First-principles data

Q: What does DFT (PBEsol) give for Cu2O [Pn-3m] (at 4 GPa) (remark: without LO-TO splitting)?
A: The highest optical phonon frequency at Γ is 686 cm-1.
When Cu2O (cuprite, Pn-3m) at ambient pressure is measured, the highest zone-centre phonon is 605 cm⁻¹ (single crystal, infrared reflectance with Kramers-Kronig transformation).

Q: What does DFT (PBEsol) give for orthorhombic Al₂NP [No. 26] (remark: without LO-TO splitting)?
A: The highest optical phonon frequency at Γ is 665 cm-1.

Q: What does DFT (PBEsol) give for TiPdGe [F-43m] (at 10 GPa) (remark: without LO-TO splitting)?
A: The highest optical phonon frequency at Γ is 279 cm-1.

Q: What does DFT (PBEsol) give for α-LiAlO2 [R-3m] (remark: without LO-TO splitting)?
A: The highest optical phonon frequency at Γ is 715 cm-1.

Q: What does DFT (PBEsol) give for BN [F-43m] (-1.5% biaxial strain in the (001) plane) (remark: without LO-TO splitting)?
A: The highest optical phonon frequency at Γ is 1080 cm-1.
In experiments on unstrained BN (zinc blende, F-43m), the highest zone-centre phonon is 1055 cm⁻¹ (UV Raman).

Task: estimate the PET-OMAD-S (machine-learned potential) result for antiperovskite Ca₃NGe (remark: without LO-TO splitting).
Answer: highest optical phonon frequency at Γ 345 cm-1

Task: estimate the DFT (PBEsol) result for cubic gallium(III) arsenide (ε_biax = -3% in the (111) plane) (remark: without LO-TO splitting).
Answer: highest optical phonon frequency at Γ 285 cm-1
When unstrained GaAs (F-43m) is measured, the highest zone-centre phonon is 269 cm⁻¹ (far-infrared ellipsometry).

Q: What does DFT (PBEsol) give for rosiaite (lead metaantimonate) (at a pressure of 6 GPa) (remark: without LO-TO splitting)?
A: The highest optical phonon frequency at Γ is 664 cm-1.

Task: estimate the PET-OMAD-S (machine-learned potential) result for rutile osmium(IV) oxide (ε_biax = +3% in the (001) plane) (remark: without LO-TO splitting).
Answer: highest optical phonon frequency at Γ 612 cm-1
As measured, unstrained OsO2 (P42/mnm) has a highest zone-centre phonon of 725 cm⁻¹ (single crystal, 295 K, Raman).

Task: estimate the PET-OMAD-S (machine-learned potential) result for TiAlN [I-4m2] (remark: without LO-TO splitting).
Answer: highest optical phonon frequency at Γ 645 cm-1

Task: estimate the DFT (r2SCAN) result for B2 LuAu [Pm-3m] (+3% biaxial strain in the (001) plane) (remark: without LO-TO splitting).
Answer: highest optical phonon frequency at Γ 80 cm-1

Task: estimate the DFT (PBEsol) result for white tin (elemental tin) (ε_biax = -0.8% in the (001) plane) (remark: without LO-TO splitting).
Answer: highest optical phonon frequency at Γ 138 cm-1
As measured, unstrained Sn (beta-Sn, body-centred tetragonal, I41/amd) has a highest zone-centre phonon of 125.1 cm⁻¹ (300 K, Raman scattering).